{"formula": "ZnV₂O₄", "sg": "I4₁/a, no. 88", "xc": "r2SCAN+U", "volume [Å³/atom]": 10.6, "experiment": "ZnV2O4 (Fd-3m): volume = 10.62 Å³/atom (diffraction)"}